First-principles data

- ZrTi3O8 (C222): r2SCAN calculated smallest direct gap 2.647 eV
- rhombohedral cesium hexafluorobromate (CsBrF6) (R-3), -0.75% [0001] uniaxial strain: WC calculated smallest direct gap 4.034 eV
- tetragonal In2GaBAs4 (I-4), (100) plane strained biaxially by +2%, remaining dimensions unchanged: HSE06@PBE calculated band gap 0.77 eV
- orthorhombic tantalum pentoxide (Ta2O5) (Cmmm), -1.6% [001] uniaxial strain: HSE06@PBE calculated smallest direct gap 4.651 eV [measured: unstrained Ta2O5 (Amm2): band gap 4.0 eV (powder, diffuse reflectance)]
- rhombohedral AlIn3O6 (R-3), R3-ordered, unlike-pair fraction 12%: r2SCAN formation energy -2.17 eV/atom
- SnS, sheet, +1.6% uniaxial strain along a shortest lattice vector: PBEsol energy relative to the unstrained cell 0.956 meV/atom, uniaxial stress, positive in tension 0.472 N/m
- TiO2 (P3221), +0.8% uniaxial strain along [1-100]: GFN1-xTB (tight binding) energy relative to the unstrained cell 0.156 meV/atom, uniaxial stress, positive in tension 0.380 GPa
- In5Ga3N8 (P-4): PET-OMAD-S (machine-learned potential) (remark: without LO-TO splitting) highest zone-center phonon 632 cm-1
- monoclinic InGa5N6 (Cm), (001)-plane biaxial strain: -1%: PBEsol lattice constant a 11.86 Å, lattice constant b 3.201 Å, lattice constant c 7.764 Å, density 6.388 g/cm³, mean distance to the nearest neighbour 1.949 Å, shortest distance from N to its first shell of neighbours 1.911 Å
- rutile vanadium dioxide (P42/mnm), +2% uniaxial deformation along [001], cell otherwise fixed: LDA density of states within about 0.2 eV of the Fermi level 0.590 states/eV per atom, spin polarisation near the Fermi level 62.11 %, largest spin moment on one atom 0.874 μB, energy relative to the unstrained cell 3.780 meV/atom, uniaxial stress, positive in tension 7.546 GPa
- Nb2AlC MAX phase, external pressure of 12 GPa: PBE volume 13.8 Å³/atom
- SnSeTe, freestanding sheet, lattice parameters set to MoSeTe values: PBEsol density of states within about 0.2 eV of the Fermi level 0.529 states/eV per atom